Calculated properties

Mo2RuAl3 [P63/mmc] | PBEsol (remark: without LO-TO splitting) | highest Γ-point phonon frequency 566 cm-1
SrVF6 [#166], +2% biaxial strain in the (11-20) plane, other dimensions held | LDA+U | largest local spin magnetic moment μ_spin 0.941 μB
ZnCd3In2P2N8 [#1] | PBEsol | Hill-averaged shear modulus GH 64.93 GPa | Young's modulus (Voigt–Reuss–Hill average) 171.1 GPa | ω_max(Γ) of the simulation cell 915.1 cm-1 | mixing enthalpy with respect to Pmn21 Zn2InPN4 and Pmn21 Cd2InPN4 11.86 meV per atom | ν (Hill average) 0.318 | vL (polycrystal) 6.093 km s⁻¹
ZnMnSn [P4/nmm] | PET-OMat-S (machine-learned potential) (remark: not the ground state) | volume 17.6 Å³/atom
In2PbCl2Br2 [#12] | r²SCAN+rVV10 | directional harmonic mean hole mass ⟨1/mh*⟩⁻¹ 0.688 m_e | Hill-averaged shear modulus GH 4.60 GPa | Young's modulus (Voigt–Reuss–Hill average) 12.72 GPa | ν (Hill average) 0.382 | vL (polycrystal) 2.237 km s⁻¹
cubic perovskite BaMoO3, -2% uniaxial strain along [111] | SG4 | density of states within about 0.2 eV of the Fermi energy 0.361 states/eV per atom | strain energy 3.868 meV per atom | uniaxial stress σ (positive in tension) -4.691 GPa
Ba2TeSe2S [P1] | r2SCAN | volume 34.6 Å³/atom
alpha-gallium oxide | r2SCAN (remark: without LO-TO splitting) | highest Γ-point phonon frequency 700 cm-1; vs lab value: Ga2O3 (corundum, R-3c): highest zone-centre phonon 686.7 cm⁻¹ (film, Raman scattering)
K2PdO2 [Cmc21] | r2SCAN | theoretical smallest direct gap 1.873 eV
CdAl2SeTe3 [P1], +3% uniaxial strain along [010] | PBEsol | strain energy 2.501 meV per atom | uniaxial stress σ (positive in tension) 0.905 GPa
BaHfAs2O8 [#12], at 8 GPa | r2SCAN | lowest zone-centre optic mode frequency (negative when imaginary) 60.36 cm-1 | average ε∞ 3.296 | long-wavelength refractive index n∞ averaged over polarisation directions 1.815
TaTi2Mo5 [#139] | PET-OMat-S (machine-learned potential) (remark: without LO-TO splitting) | highest Γ-point phonon frequency 273 cm-1
zinc-blende ZnSe [F-43m], +2.25% uniaxial strain along [110], other dimensions held | mBEEF | theoretical smallest direct gap 1.819 eV; vs lab value: unstrained ZnSe (F-43m): band gap 2.58 eV (298 K)
K2MgH3F [#71] | r²SCAN+D4 | directional harmonic mean hole mass ⟨1/mh*⟩⁻¹ 1.752 m_e
NbRhSb [F-43m] | HISS | density of states within about 0.4 eV of the Fermi energy 0.579 states/eV per atom | spin polarisation in the vicinity of the Fermi level 86.75 % | largest local spin magnetic moment μ_spin 0.835 μB
ZnPt2In [#25], +1% biaxial strain in the (010) plane | MACE-MPA-0 (machine-learned potential) | volume 16.6 Å³/atom